Calculated properties

r²SCAN gives a neutral interstitial H atom (H_i) in monoclinic intermetallic Mn3Fe4Co [No. 12] (32 atoms per supercell) (remark: doubtful: the cell may not be fully relaxed) a density of states within about 0.4 eV of the Fermi level of 0.798 states/eV per atom, a spin polarisation near the Fermi level of -43.35 %, a net spin moment of the cell of 90.39 μB and a largest spin moment on one atom of 3.508 μB. r²SCAN predicts that neutral Ti on the Al site (Ti_Al) in rhombohedral Ti2AlC (titanium aluminum carbide) [No. 166] (28 atoms per supercell) has a density of states within about 0.4 eV of the Fermi level of 0.564 states/eV per atom. HSE predicts that rhombohedral CaScS2 (calcium scandium sulfide) [No. 166] has a density of states within about 0.4 eV of the Fermi level of 0.340 states/eV per atom. GGA-PBEsol predicts that Mg on the Fe site (Mg_Fe) in cubic MnFe2Si (manganese iron silicide) [No. 225] (1 out of 16) has a density of states within about 0.4 eV of the Fermi level of 0.788 states/eV per atom, a spin polarisation near the Fermi level of 82.02 %, a net spin moment of the cell of 24 μB and a largest spin moment on one atom of 2.468 μB. rev-vdW-DF2 predicts that a neutral vacancy on the Au sublattice (V_Au) in A15 Zr3Au [No. 223] (32 atoms per supercell) has a density of states within about 0.4 eV of the Fermi level of 1.094 states/eV per atom. HSEsol gives orthorhombic MnCoGe a density of states within about 0.4 eV of the Fermi level of 0.300 states/eV per atom, a spin polarisation near the Fermi level of 4.09 % and a largest spin moment on one atom of 3.844 μB. As measured, MnCoGe (Pnma) has an ordered moment of 3.54 μB (for Mn, 1.2 K, neutron powder diffraction). r2SCAN+rVV10 predicts that Ga on the Co site (Ga_Co) (site 2 of 3) in orthorhombic intermetallic Co5Ni6Cu [No. 65] (1 out of 15) has a density of states within about 0.4 eV of the Fermi level of 0.834 states/eV per atom, a spin polarisation near the Fermi level of -65.77 %, a net spin moment of the cell of 37.76 μB and a largest spin moment on one atom of 2.024 μB. GGA-PBEsol gives Pd on the Si site (Pd_Si) in B20 NiSi (1 out of 16) a density of states within about 0.4 eV of the Fermi level of 0.333 states/eV per atom. GGA-PBEsol predicts that Sb on the Bi site (Sb_Bi) (site 2 of 2) in tetragonal Ba8Bi5Te (barium bismuth telluride) [No. 82] (1 out of 10) has a density of states within about 0.4 eV of the Fermi level of 0.679 states/eV per atom. HISS gives Ta2AlC MAX phase [No. 194] a density of states within about 0.4 eV of the Fermi level of 0.255 states/eV per atom. r²SCAN gives tetragonal TiTa4C4 (titanium tantalum carbide) [No. 87] a density of states within about 0.4 eV of the Fermi level of 0.381 states/eV per atom. GGA-PBEsol predicts that Mg substituting for Ti in Ti6PdSb [Pm-3] (8.33% Mg) has a density of states within about 0.4 eV of the Fermi level of 1.152 states/eV per atom. N12 predicts that monoclinic Sn2Si5C [No. 6] has a density of states within about 0.4 eV of the Fermi level of 0.148 states/eV per atom. HSE predicts that Ni4GeSi [P4mm] has a density of states within about 0.4 eV of the Fermi level of 0.179 states/eV per atom. GGA-PBEsol predicts that S on the Sb site (S_Sb) in monoclinic In7As5Sb2 [No. 12] (1 out of 4) has a density of states within about 0.4 eV of the Fermi level of 0.457 states/eV per atom. GGA-PBEsol predicts that a neutral H interstitial in Y5Ge3 [Fmmm] (32-atom cell) has a density of states within about 0.4 eV of the Fermi level of 0.980 states/eV per atom. r²SCAN predicts that a neutral vacancy on the P sublattice (V_P) (5-fold site) in tetragonal Ca2ScRh7P3 (calcium scandium rhodium phosphide) [No. 119] (26 atoms per supercell) has a density of states within about 0.4 eV of the Fermi level of 0.613 states/eV per atom. HSE gives Se on the P site (Se_P) in rhombohedral In3GaPSb3 [No. 160] (1 out of 4) a density of states within about 0.4 eV of the Fermi level of 0.107 states/eV per atom. GGA-PBEsol gives a neutral Zn-on-Sr antisite (12-fold site) in SrCa3Zn [Cm] (30-atom cell) a density of states within about 0.4 eV of the Fermi level of 1.112 states/eV per atom. r2SCAN+rVV10 predicts that Mn on the Cu site (Mn_Cu) (site 1 of 4) in rhombohedral intermetallic Ag3Cu7 [No. 166] (dopant: Mn, 14.3%) has a density of states within about 0.4 eV of the Fermi level of 0.337 states/eV per atom, a spin polarisation near the Fermi level of -16.11 %, a net spin moment of the cell of 3.964 μB and a largest spin moment on one atom of 3.825 μB. GGA-PBEsol predicts that a neutral vacancy on the Co sublattice (V_Co) in tetragonal intermetallic CrRu2Co [No. 123] (32 atoms per supercell) has a density of states within about 0.4 eV of the Fermi level of 1.160 states/eV per atom, a spin polarisation near the Fermi level of 10.83 % and a largest spin moment on one atom of 0.457 μB. HSE gives Ta on the Ti site (Ta_Ti) (14-fold site) in orthorhombic intermetallic Ti3NbMn4 [No. 47] (1 out of 12) a density of states within about 0.4 eV of the Fermi level of 0.797 states/eV per atom. r2SCAN+rVV10 gives Si on the Bi site (Si_Bi) in tetragonal Sr4BiP2 (strontium bismuth phosphide) [No. 122] (1 out of 4) a density of states within about 0.4 eV of the Fermi level of 0.710 states/eV per atom. HSE gives La substituting for Sc (8-fold site) in Sc4AgZnGa2 [R-3m] (1 in 16) a density of states within about 0.4 eV of the Fermi level of 0.518 states/eV per atom. r²SCAN gives LaCu2GaSn [P4/nmm] a density of states within about 0.4 eV of the Fermi level of 0.416 states/eV per atom. HISS gives a neutral interstitial H atom (H_i) in cubic intermetallic Ti3Ga [No. 223] (32 atoms per supercell) a density of states within about 0.4 eV of the Fermi level of 0.906 states/eV per atom. HSE12s predicts that Pt substituting for Ir in Mg6IrZn [I4/mmm] (11.1% Pt) has a density of states within about 0.4 eV of the Fermi level of 0.265 states/eV per atom. r²SCAN predicts that Au on the Co site (Au_Co) (site 3 of 3) in orthorhombic intermetallic IrCo6Pt [No. 47] (1 out of 24) has a density of states within about 0.4 eV of the Fermi level of 0.909 states/eV per atom, a spin polarisation near the Fermi level of -62.22 %, a net spin moment of the cell of 49.34 μB and a largest spin moment on one atom of 2.106 μB. WC predicts that hexagonal Ti2Si (titanium silicide) [No. 189] has a density of states within about 0.4 eV of the Fermi level of 0.738 states/eV per atom. rVV10 predicts that neutral Pt on the Mg site (Pt_Mg) in tetragonal intermetallic MgWPt2 [No. 123] (32 atoms per supercell) has a density of states within about 0.4 eV of the Fermi level of 0.485 states/eV per atom. r2SCAN+rVV10 predicts that Cr on the vanadium site (Cr_V) in trigonal VPt2S6 (vanadium platinum sulfide) [No. 164] (1 out of 4) has a density of states within about 0.4 eV of the Fermi level of 0.269 states/eV per atom, a spin polarisation near the Fermi level of 65.35 %, a net spin moment of the cell of 5.562 μB and a largest spin moment on one atom of 2.825 μB. HSE12s gives CsAgCl3 [I4/mmm] (remark: doubtful) a density of states within about 0.4 eV of the Fermi level of 0.190 states/eV per atom.